Calculated properties

r²SCAN run on orthorhombic AsB2NaO6 (space group Fdd2, No. 43) finished: mass density = 3.35 g/cm³, energy above the convex hull of competing phases = 101 meV/atom, E_coh per atom = 5.35 eV atom⁻¹
r²SCAN+rVV10 run on RhSbF8 (space group C2/m) finished: atomic volume = 15.0 Å3/atom
r²SCAN+rVV10 run on LuOI (space group P4/nmm) finished: heat of formation = -2.95 eV atom⁻¹
r²SCAN+rVV10 run on InAsO4 (space group P2/c) finished: heat of formation = -1.61 eV atom⁻¹; vs lab value: InAsO4 (phase not stated): formation enthalpy = -233.8 kcal/mol, or -1.69 eV/atom (298 K)
r²SCAN run on GaAlO3 (space group Pna21) finished: mass density = 5.06 g/cm³, energy above the convex hull of competing phases = 11 meV/atom, E_coh per atom = 5.68 eV atom⁻¹
r²SCAN+rVV10 run on C15 Laves phase BaPd2 (space group Fd-3m), (111) surface finished: WF = 2.32 eV
HSE run on rhombohedral BrFTl2 (space group R-3m, No. 166) finished: calculated direct gap E_g^dir = 2.61 eV
rev-vdW-DF2 run on beta-ClHfN(0001) surface finished: surface energy per unit area = 0.12 J m⁻²
effective-mass theory with HSE06 parameters and dopant level run on Si with 1×10¹⁶ cm⁻³ Ga at +0.35% strain (remark: the next with an even envelope) finished: energy splitting to the next level = 25.5 meV
a learned potential, on slabs that it relaxed and DFT didn't run on trigonal ScZrCH (space group P3m1, No. 156), face: (0 0 1) finished: weighted surface energy ⟨γ⟩ from the Wulff construction (slabs optimised with an ML potential, not with DFT) = 1.56 J m⁻², relative area of the predominant {hkl} family on the equilibrium crystal shape (ECS), from MLIP-optimized slabs without DFT reoptimization = 72 %, flatness of the equilibrium crystal shape from slabs relaxed with a machine-learning potential rather than DFT = 1.35, elongation of the Wulff construction from slabs optimized with a machine learning interatomic potential but not with DFT = 1, Wulff particle sphericity Ψ (surface slabs relaxed by a machine-learning force field, not DFT) = 0.84, proportion of the equilibrium habit covered by {001} faces, based on MLP-relaxed slabs without DFT re-relaxation = 27 %
r²SCAN run on orthorhombic iron tin antimonide (FeSnSb) (space group Fmmm, No. 69) finished: atomic volume = 20.0 Å3/atom
r²SCAN run on orthorhombic thorium germanide (ThGe2) (space group Cmcm, No. 63) finished: atomic volume = 23.6 Å3/atom
r²SCAN+rVV10 run on BaPd (space group Fm-3m) finished: total magnetic moment per atom = 0.00 Bohr magnetons per atom
r²SCAN run on Cs2BaW2O8 (space group C2/c) finished: total magnetic moment per atom = 0.00 Bohr magnetons per atom
VASP (PBEsol) run on CuAlO2 doped to 10^20.5 cm⁻³ with magnesium, grown at 450 °C in 10^−0.5 bar of hydrogen with anion and copper shares of 1 and 0.5 respectively, and subsequently annealed at 450 °C (remark: hydrogen from H2 or its compound with the anion, whichever gives it the lower chemical potential; an upper limit) finished: log₁₀(compensating charge density/cm⁻³) = 12
GGA-PBE run on monoclinic intermetallic Ni5Al (space group P2/m, No. 10) finished: heat of formation = -0.21 eV atom⁻¹
GGA-PBE run on NbNi3 (space group Pmmn), (010) surface, no spin finished: surface energy per unit area = 2.14 J m⁻²
r²SCAN run on CuZn (space group P4/nmm) finished: density of states at the Fermi energy = 0.266 per eV per atom
PBEsol Born-Oppenheimer dynamics run on Cd displaced from its lattice site in GaAs at −2.5% strain finished: threshold displacement energy = 6.87 eV
r²SCAN+rVV10 run on cubic intermetallic LaRh (space group Pm-3m, No. 221) finished: calculated energy gap = 0.00 eV
r²SCAN run on Al2TeO6 (space group P42/mnm) finished: calculated direct gap E_g^dir = 3.06 eV
PET-MAD run on hexagonal yttrium rhodium boride (YRh3B2) (space group P6/mmm, No. 191), (11-21) slab finished: E_ads(N2, molecular) (MLIP energies and geometries) = -1.05 eV, N2 dissociation final-state energy E_FS (adjacent fragments, ML potential energies and geometries) = -2.41 eV
r²SCAN run on trigonal barium thorium arsenide (BaTh2As3) (space group P-3m1, No. 164) finished: atomic volume = 30.2 Å3/atom
r²SCAN run on hexagonal BaCdOS (space group P63mc, No. 186) finished: mass density = 5.17 g/cm³, energy above the convex hull of competing phases = -45 meV/atom, E_coh per atom = 4.12 eV atom⁻¹
GGA-PBE run on cubic intermetallic LaPd (space group Fm-3m, No. 225) finished: heat of formation = -0.74 eV atom⁻¹; vs lab value: LaPd (Cmcm): formation enthalpy = -150 kJ/mol (298 K, high temperature calorimetry)
HSE06 defect energies in mass-action equilibrium run on CuScO2, doped with 10^17.5 cm⁻³ Mg, grown at 450 °C with anion share 0.4 and copper share 1 and 10^0 bar of hydrogen, annealed at 450 °C (remark: hydrogen from H2 or its compound with the anion, whichever gives it the lower chemical potential) finished: base-10 logarithm of the hole concentration per cm³ = 16.99, log₁₀(compensating charge density/cm⁻³) = 12.45, supersaturation Δμ = -0.0709 eV
r²SCAN run on monoclinic AsBiO4 (space group P21/c, No. 14) finished: atomic volume = 13.5 Å3/atom; vs lab value: volume = 13.35 Å³/atom (diffraction)
PBE segregation energy in McLean's isotherm run on Al–0.24% Mg with a grain size of 60 nm and Σ5(310) grain boundaries finished: residual solute concentration in the matrix = 0.073 at%
VASP (PBEsol) run on magnesium-doped GaAs with a dopant concentration of 10^16.87 cm⁻³, annealed at 500 °C after growth at 930 °C, an anion share of 0 and a hydrogen partial pressure of 10^−2 bar (remark: in holes, at the solubility limit) finished: log₁₀ of the upper limit on doping in cm⁻³ = 19.62
HSE run on LiMgH3 (space group R-3) finished: calculated direct gap E_g^dir = 5.23 eV
r²SCAN run on hexagonal intermetallic Ho5Ir3 (space group P63/mcm, No. 193) (remark: 4f moments left out) finished: total magnetic moment per atom = 0.00 Bohr magnetons per atom
Our DFT code (PBEsol) run on Si: silicon with 1 O and 3 H added, in charge state −1, structure 370b0a finished: energy referenced to the starting point = -0.23 eV